Computed values

DFT (r2SCAN) predicts that Sc2CoSn6 (space group Cmmm, #65) has a formation energy from the elements of -0.29 eV/atom.
rev-vdW-DF2 predicts that As2Te2Se (space group R-3m) has a formation energy from the elements of -0.06 eV/atom.
r2SCAN+rVV10 predicts that Ba5As2O2 (space group C2/m, #12) has a cell volume per atom of 30.7 Å³/atom.
DFT (r2SCAN) gives the (114) surface plane of YAl2 (space group I41/amd, #141) a specific surface energy of 1.26 J m-2.
r2SCAN+rVV10 gives Al2GeS (space group I-42d, #122) a bulk modulus B of 71 GPa.
DFT (r2SCAN) predicts that wurtzite-derived Zn2SbN3 has a formation energy from the elements of 0.02 eV/atom.
hybrid DFT (HSE06) predicts that KCuTe (space group P63/mmc, #194) has a net spin moment of 0.00 μ_B/atom.
hybrid DFT (HSE06) predicts that Ba4HfTi3O12 (space group I4mm, #107) has a calculated energy band gap of 3.59 eV.
DFT (r2SCAN) gives a neutral O vacancy defect (Va_O) in cubic perovskite BaVO3 a change in total supercell magnetisation on introducing a vacancy of 2 μB.
DFT (r2SCAN) predicts that TaMo4 (space group I4/mmm, #139) has a net spin moment of 0.00 μ_B/atom.
r2SCAN+rVV10 gives Bi2MgO6 (space group P42/mnm, #136) a mass density of 7.88 g/cm3 and a cohesive energy Ec of 4.12 eV/atom.
r2SCAN+rVV10 gives Li2SrSe2 (space group P-3m1, #164) a modulus of rigidity of 29 GPa and a Young's modulus of 70 GPa.
DFT (r2SCAN) predicts that Mg2NbN3 (space group Cmc21, #36) has a net spin moment of 0.00 μ_B/atom.
DFT (r2SCAN) predicts that a neutral N vacancy defect (Vac_N) in ZrNb2N (space group P4/nmm, #129) (N-rich) has an E_f of 3.63 eV.
DFT (r2SCAN) predicts that SrNiZn (space group Pnma, #62) has a net spin moment of 0.00 μ_B/atom.
DFT (r2SCAN) predicts that alpha-SrCN2 (space group Pnma) has a cell volume per atom of 16.7 Å³/atom. Experimentally, SrCN2 (R-3m) has a volume of 17.12 Å³/atom (293 K, diffraction).